crystal	space group	expt.	method	remark	result
orthorhombic LiScZr<sub>2</sub>O<sub>6</sub>	Pmn2<sub>1</sub>	-	r2SCAN	-	density 4.52 g/cm³; energy above competing phases 34 meV/atom; cohesive energy 6.91 eV/atom
CuNiWS4	P-42c	-	r2SCAN	-	calculated band gap 0.30 eV
rhombohedral KMg<sub>4</sub>BiP<sub>2</sub>	R-3m	-	r2SCAN+rVV10	-	volume 25.8 Å³ per atom
cubic CsFeSiO<sub>4</sub>	F-43m	-	r2SCAN	-	energy of formation -2.36 eV per atom
cubic Hg<sub>3</sub>Te<sub>2</sub>F<sub>2</sub>	I2<sub>1</sub>3	-	r2SCAN	-	energy of formation -0.81 eV per atom
BaSr2SiO5	I4/mcm	-	r2SCAN	-	volume 14.9 Å³ per atom
inverse Heusler Mn2NiGa	F-43m	-	r2SCAN	-	bulk modulus 121 GPa
trigonal praseodymium oxyselenide	P-3m1	-	HSE06	4f levels left out	calculated least direct gap 3.68 eV
tetragonal AuZn<sub>2</sub>AlPo<sub>4</sub>	I-4	-	r2SCAN+rVV10	-	density 7.71 g/cm³; cohesive energy 2.74 eV/atom; states at Fermi level 0.003 per eV per atom
cuprite-type silver oxide	-	band gap = 1.2 eV	r2SCAN+rVV10	-	calculated band gap 0.24 eV
tetragonal BaLa<sub>2</sub>TiS<sub>5</sub>	I4/mcm	-	PBE	-	density 4.73 g/cm³; cohesive energy 5.38 eV/atom; states at Fermi level 0.34 per eV per atom
BaLaScHfO6	R3	-	r2SCAN	-	density 7.05 g/cm³; energy above competing phases 42 meV/atom; cohesive energy 7.04 eV/atom
GdAgSb2	P4/nmm	-	r2SCAN	-	volume 24.9 Å³ per atom
YFe2Ni3	Cmmm	-	r2SCAN	-	density 7.42 g/cm³; energy above competing phases 30 meV/atom; cohesive energy 4.78 eV/atom; states at Fermi level 0.69 per eV per atom
orthorhombic Rb<sub>2</sub>AgF<sub>4</sub>	Cmce	-	r2SCAN	-	density 4.37 g/cm³; energy above competing phases -4 meV/atom
triclinic C<sub>3</sub>H<sub>5</sub>N<sub>3</sub>S<sub>2</sub>	P1	-	r2SCAN+D4	-	net moment 0.00 μB per atom
CsKFe4O7	P63mc	-	HSE06	-	largest atomic moment 3.69 μB; magnetisation 0.00 T
triclinic C<sub>4</sub>H<sub>4</sub>N<sub>2</sub>Br<sub>2</sub>	P-1	volume = 13.69 Å³/atom (174 K, diffraction)	r2SCAN+D4	-	volume 13.5 Å³ per atom
tetragonal CsTl<sub>4</sub>Br<sub>5</sub>	P4/mmm	-	HSE06, on r2SCAN+rVV10's cells	-	HSE06 gap's slope with pressure -101.1 meV per GPa
orthorhombic HfB<sub>2</sub>O<sub>5</sub>	Pnnm	-	r2SCAN	-	electronic permittivity by r2SCAN 3.12
tetragonal Cs<sub>2</sub>CoCl<sub>5</sub>	P4/mmm	-	r2SCAN+U+rVV10	-	energy of formation -1.56 eV per atom
PbI2	R-3	-	r2SCAN+rVV10	-	net moment 0.00 μB per atom
orthorhombic Cs<sub>2</sub>LiVS<sub>4</sub>	Fddd	-	r2SCAN	-	density 3.00 g/cm³; energy above competing phases -42 meV/atom; cohesive energy 3.85 eV/atom
orthorhombic lutetium oxysulfide	Pnma	Lu2O2S (P-3m1): band gap = 4.48 eV (powder, diffuse reflectance)	HSE06	-	calculated band gap 3.90 eV
monoclinic Cs<sub>2</sub>In<sub>3</sub>Sb<sub>3</sub>Te	Cm	-	r2SCAN+rVV10	-	energy of formation -0.53 eV per atom
Co4Mn5S8Cl2	Pmm2	-	r2SCAN+rVV10	the magnetic order is undecided	largest atomic moment 4.18 μB; magnetisation 0.15 T; lead of parallel spins over the best other order -178 meV per magnetic atom
tetragonal KScSiO<sub>4</sub>	I-4	-	r2SCAN	-	volume 17.5 Å³ per atom
tetragonal Sr<sub>2</sub>CuO<sub>2</sub>I<sub>2</sub>	I4/mmm	-	r2SCAN+rVV10	-	calculated least direct gap 0.91 eV
rhombohedral Ca<sub>4</sub>FeO<sub>5</sub>	R-3m	-	r2SCAN+U	-	largest atomic moment 3.54 μB; magnetisation 0.00 T; lead of parallel spins over the best other order -13 meV per magnetic atom
CuGaBr4	P-42c	-	HSE06	-	calculated band gap 2.97 eV
Pd4BiSb12	P1	-	r2SCAN	-	density 8.01 g/cm³; energy above competing phases 83 meV/atom; cohesive energy 3.06 eV/atom; states at Fermi level 0.39 per eV per atom
Y2TeSe2	Immm	-	HSE06	-	calculated least direct gap 2.61 eV; density 4.78 g/cm³; energy above competing phases 12 meV/atom